compound	space group	case	method	calculated band gap Eg [eV]	observed
ordered In₀.₅Ga₀.₅P₀.₅As₀.₅	#160	-1.2% equibiaxial strain in (0001)	HSE06	0.92	-
GaScCl₆	#146	-	HSE06	4.74	-
ordered InP₀.₂As₀.₈	#8	-	HSEsol	0.44	-
Co₁₀NiIr	#156	-	WC	0.00	-
chalcopyrite-type ZnSiP₂	-	lattice fixed to that of ZnGeP₂	HSE06@PBE	2.15	ZnSiP2 (chalcopyrite, I-42d): band gap = 2.1 eV (earlier experiments on single crystals)
CaCuP	P63/mmc	+3% uniaxial strain along [0001], other dimensions held	r²SCAN	0.00	CaCuP (hexagonal, planar Cu-P sheets, P63/mmc): band gap = 0.9 eV (film, optical transmission and reflection)
WSSe	-	sheet, +3% biaxial strain in its plane	AM05	1.17	-
Mn₃Ni₆InGa₂	#164	-2.4% equibiaxial strain in (0001)	PBEsol	0.00	-
ordered W₀.₇₅Mo₀.₂₅S₂	#25	+1.6% equibiaxial strain in (010)	rev-vdW-DF2	0.74	W0.75Mo0.25S2 (alloy, P63/mmc): optical gap = 1.9 eV (1 layer, reflectance contrast at room temperature)
α-quartz BeF₂	-	-	HSE06@PBE	10.70	-
Lu₂SbBi	#166	-	r²SCAN	0.00	-
beta-NaS	P63/mmc	+1.5% biaxial strain in the (11-20) plane	GW (G0W0 from PBEsol)	2.76	-
Mo₆PtNi	#123	lattice fixed to that of Fe₆PtNi	LDA	0.00	-
rhombohedral Sb	-	+1% biaxial strain in (0001), no Poisson relaxation	r2SCAN+D4	0.00	unstrained Sb (amorphous): band gap = 0.1 eV
3C-SiC	-	+2% biaxial strain in (111), no Poisson relaxation	GW (G0W0 from LDA)	2.15	unstrained SiC (3C, F-43m): band gap = 2.39 eV (298 K)
wurtzite GaAs	-	-	PBEsol+D3(BJ)	0.60	GaAs (phase not stated): band gap = 1.42 eV (approximate, undoped)
In2GaP3	Imm2	-1.6% uniaxial strain along [001]	LDA	0.68	-
cubic Ba₂BiTaO₆	#225	uniaxial [111] strain of +2%	HSE06@PBE	3.61	Ba2BiTaO6 (R-3): band gap = 3.2 eV (film, 40 nm, optical absorption)
VN	#194	relaxed from the NiAs structure type	PBE	0.00	VN (NaCl type, Fm-3m): band gap = 0 eV (a metal, no gap)
HfSn3O8	Pm	-1.6% uniaxial strain along [100]	PBE0	4.48	-
cubic K₂MnF₆	-	-	HSE06	5.54	-
LuCuSn	P63mc	+0.8% biaxial strain in the (10-10) plane	SCAN	0.00	-
ordered Mg₀.₇₅Zn₀.₂₅O	#221	+1% strain along the [110] axis, no transverse cell relaxation	GW (G0W0 from PBE)	4.13	-
La₂O₂Se	#164	-	GW (G0W0 from PBE)	3.98	-